First-principles data

With DFT-PBEsol, we obtain for Rh₃Co₇ (space group P3m1, trigonal) (+2% (0001) biaxial strain, out-of-plane dimension fixed) a magnetic moment of 1.25 μ_B/atom. With DFT-PBEsol, we obtain for ScCoO₃ (space group P6₃/mmc, hexagonal) (at 3 GPa) a magnetic moment of 0.31 μ_B/atom. With PBEsol+U, we obtain for CoNi₂WO₆ (space group R3, rhombohedral) (at 2 GPa) a magnetic moment of 0.30 μ_B/atom. With DFT-PBE, we obtain for Fe₂Ta₄S₅Se₅ (space group Cm, monoclinic) (FM spin arrangement) a magnetic moment of 0.11 μ_B/atom. With DFT (LDA), we obtain for Fe₅CdO₈ (space group F-43m, cubic) a magnetic moment of 0.94 μ_B/atom. Calculations on La₂RuScO₆ (space group P4/mmm, tetragonal) (at 3 GPa) with DFT-PBEsol yield a magnetic moment of 0.06 μ_B/atom. Calculations on CoCrGe2 (space group P21) with vdW-DF2 yield a magnetic moment of 0.24 μ_B/atom. With DFT-PBE, we obtain for Nb₅Mn₅Si₆ (space group P31m, trigonal) a magnetic moment of 0.58 μ_B/atom. With PBE+U, we obtain for LiEuGa (space group P6₃mc, hexagonal) a magnetic moment of 1.25 μ_B/atom. With DFT-r2SCAN, we obtain for a 2D form of VS₂ (under an in-plane biaxial strain of +2.4%) (remark: doubtful) a magnetic moment of 0.30 μ_B/atom. Calculations on Mn6RuPtC2 (space group P4/mmm) (on the lattice of Mn6RuPtN2) with DFT (LDA) yield a magnetic moment of 0.00 μ_B/atom. Calculations on Fe7Pt8Co (space group Cmmm) with DFT-PBE yield a magnetic moment of 1.55 μ_B/atom. Calculations on CaFeOS (space group Cmc2₁, orthorhombic) ((001) in-plane biaxial strain of -1%) with vdW-DF-cx yield a magnetic moment of 0.00 μ_B/atom. With PBE+U, we obtain for Cu₄NiF₇ (space group F-43m, cubic) a magnetic moment of 0.25 μ_B/atom. Calculations on TiNiGe (space group F-43m, cubic) (using the TiNiSn cell parameters) with PW91 yield a magnetic moment of 0.00 μ_B/atom. With DFT-HSE06, we obtain for Zr₃VO₈ (space group Pm-3m, cubic) a magnetic moment of 0.08 μ_B/atom. With DFT-PBEsol, we obtain for HfMn3Fe3SiGe5 (space group P2) (-0.8% biaxial strain in the (100) plane) a magnetic moment of 0.71 μ_B/atom. Calculations on a 2D form of CrNb₂S₆ with DFT-PBEsol yield a magnetic moment of 0.36 μ_B/atom. With DFT-PBEsol, we obtain for Fe₉CoPd₂ (space group P4/mmm, tetragonal) a magnetic moment of 2.21 μ_B/atom. Calculations on EuAl₄ (space group I4/mmm, tetragonal) with WC yield a magnetic moment of 1.39 μ_B/atom. In the lab, it shows a saturation moment per atom of 1.4 μB (tetragonal BaAl4-type, single crystal, 1.8 K, magnetisation isotherms up to 7 T). Calculations on MnS (space group R-3m, rhombohedral) ((0001) in-plane biaxial strain of +1.6%) with DFT-PBE yield a magnetic moment of 0.00 μ_B/atom. With DFT-PBE, we obtain for corundum-type V₂O₃ (space group R-3c, rhombohedral) a magnetic moment of 0.45 μ_B/atom. Calculations on FeCoNi₂ (space group F-43m, cubic) with DFT-PBEsol yield a magnetic moment of 1.38 μ_B/atom. Calculations on HfCo3 (space group R-3m) with DFT (LDA) yield a magnetic moment of 0.65 μ_B/atom. Experimentally, HfCo3 (C15, Fd-3m) has a saturation moment per atom of 0.09 μB.